Calculated properties

Within HSE06@PBE, HfSi2GeO8 [Cm] is found to have a theoretical band gap of 4.82 eV.
Within PET-OMAD-S (machine-learned potential), Ta2W3C2N3 [P3m1] is found to have an average volume per atom of 10.4 Å3/atom.
Within MACE-MPA-0 (machine-learned potential), chalcopyrite CuGaSe2 [I-42d] is found to have an average volume per atom of 22.7 Å3/atom. As measured, it has a volume of 21.76 Å³/atom (293 K, diffraction).
3C-SiC [F-43m] (+1.5% biaxial strain in the (110) plane) was studied in PET-OMat-S (machine-learned potential), where its average volume per atom equals 10.8 Å3/atom. When unstrained SiC (F-43m) is measured, the volume is 10.35 Å³/atom (diffraction).
Within DFT-PBEsol, KSc2CuO4 [C2/m] is found to have a length of lattice vector a of 13.19 angstrom, a b-axis length of 3.217 angstrom, a length of lattice vector c of 5.509 angstrom, a ρ_calc of 3.993 g/cm3, a mean nearest-neighbour distance of 1.995 angstrom and a β (conventional cell) of 114.1 deg.
Cs2Ni3CrF12 [R-3m] was studied in DFT (r2SCAN), where its net magnetic moment μ equals 0.44 μB per atom.
Within DFT-PBEsol, TlAuBi2 [P4/mmm] (remark: doubtful: the cell is unstable against strain in DFT) is found to have a c11 of 54.26 GPa, a c12 of 87.29 GPa, a c13 of 59.68 GPa, a c33 of 65.46 GPa and a c44 of 8.91 GPa.
ordered Hg0.5Zn0.5S0.5Se0.5 [P3m1] (-1.2% biaxial strain parallel to (10-10)) was studied in DFT-PBEsol, where its elastic strain energy equals 1.986 meV per atom and its average in-plane stress (tensile positive) equals -1.094 GPa.
Within HSE06@PBE, RbNbO3 (rubidium niobate) [Pm] (same cell size and shape as KNbO3) (remark: doubtful: the cells may differ in a second way, such as a distortion that only some of them made, so their differences needn't come from the stated change) is found to have a theoretical band gap of 3.47 eV.
cubic strontium difluoride [Fm-3m] was studied in WC, where its theoretical band gap equals 7.06 eV.
Ni (nickel) was studied in DFT (LDA), where its net magnetic moment μ equals 0.62 μB per atom. As measured, Ni (Fm-3m) has a saturation moment per atom of 0.62 μB (0 K).
LuYNi4Si4 [C2/m] (+0.75% biaxial strain in the (001) plane) was studied in DFT-PBEsol, where its length of lattice vector a equals 10.25 angstrom, its b-axis length equals 3.935 angstrom, its length of lattice vector c equals 7.781 angstrom, its ρ_calc equals 7.011 g/cm3, its mean nearest-neighbour distance equals 2.414 angstrom and its minimum distance from Si to its nearest neighbors equals 2.256 angstrom.
cubic SbK3 [Fm-3m] was studied in DFT-PBE, where its lowest zone-centre optic mode frequency (negative when imaginary) equals 59.11 cm⁻¹.
Within DFT-PBE, ordered BaZr0.5Hf0.5O3 [P4/mmm] (P4/mmm before relaxation) is found to have an average volume per atom of 15.0 Å3/atom.
GaAlNAs [P3m1] was studied in PET-MAD-S 1.6 (machine-learned potential) (remark: without LO-TO splitting), where its maximum zone-center phonon frequency (no LO-TO splitting) equals 551 cm⁻¹.
Within DFT (LDA), Au6GaSb [Pmm2] (remark: doubtful: it includes the strain energy of another functional's geometry) is found to have a heat of formation of -0.01 eV/atom.
Within PBE+D3(BJ), ordered GaTe0.25Se0.5S0.25 [R3m] (under biaxial strain of +4.5% in the (0001) plane, other dimensions fixed) is found to have a mean nearest-neighbour distance of 2.509 angstrom, a minimum distance from Ga to its nearest neighbors of 2.456 angstrom and a longest Ga bond length in the first coordination shell of 2.654 angstrom.
Within DFT-PBEsol, CsTe2Se6 [R-3m] is found to have a ρ_calc of 4.633 g/cm3, a mean nearest-neighbour distance of 2.730 angstrom, a length of lattice vector a of 9.420 angstrom, a length of lattice vector c of 24.12 angstrom and a Se-site bond length averaged over the 2 nearest neighbours of 2.592 angstrom.
ordered In0.5Al0.5Sb [P-4m2] (+2.4% strain applied along the [001] axis) was studied in DFT-PBEsol (remark: without LO-TO splitting), where its maximum zone-center phonon frequency (no LO-TO splitting) equals 309 cm⁻¹.
AlB3N4 [P3m1] (+2% biaxial strain parallel to (11-20)) was studied in r²SCAN+D4, where its CBM effective mass equals 0.79 m₀.
Within PBE+D3(BJ), W2Mo2S3Te5 [Pm] is found to have an average volume per atom of 21.9 Å3/atom.
AuGaSe2 [P-3m1] was studied in DFT (LDA) (remark: doubtful: it includes the strain energy of another functional's geometry), where its heat of formation equals -0.08 eV/atom.
Within DFT (LDA), wurtzite indium monoantimonide (-0.75% strain applied along the [1-100] axis) is found to have an average volume per atom of 33.7 Å3/atom. Measurements on unstrained InSb (F-43m) find a volume of 33.85 Å³/atom (diffraction).
PbSnI6 [R3] was studied in r²SCAN+D3(BJ) (remark: doubtful: it includes the strain energy of another functional's geometry), where its heat of formation equals -0.78 eV/atom.
B4N3As [P-6m2] (same cell size and shape as B4N3P) was studied in r²SCAN+D3(BJ), where its theoretical band gap equals 0.21 eV.
Ti3Mo3Al2C4 [P3m1] was studied in WC, where its DOS within ~0.4 eV of EF equals 0.498 states/eV per atom.
Within DFT (r2SCAN), HfSiO4 (hafnium(IV) silicate) [R-3m] is found to have a CBM effective mass of 0.65 m₀.
YSbGa4Al2N8 [I-4m2] was studied in PET-OMat-S (machine-learned potential), where its average volume per atom equals 13.1 Å3/atom.
Within DFT (r2SCAN), ordered Hf0.5Ti0.5VO4 [P2] (remark: doubtful: it includes the strain energy of another functional's geometry) is found to have a heat of formation of -3.08 eV/atom.
Within optB86b-vdW, ReBC [P63mc] (remark: doubtful: it includes the strain energy of another functional's geometry) is found to have a heat of formation of 0.20 eV/atom.
A sheet of SrZrTe6 (-0.75% biaxial strain in its plane) was studied in DFT-PBEsol, where its mean nearest-neighbour distance equals 3.053 angstrom, its vertical distance between the top and bottom atoms equals 9.186 angstrom, its minimum distance from Zr to its nearest neighbors equals 2.960 angstrom and its longest Zr bond length in the first coordination shell equals 3.159 angstrom.
ordered Zn0.4Cd0.4Hg0.2Se [P3m1] was studied in PET-MAD-S 1.6 (machine-learned potential) (remark: without LO-TO splitting), where its maximum zone-center phonon frequency (no LO-TO splitting) equals 230 cm⁻¹.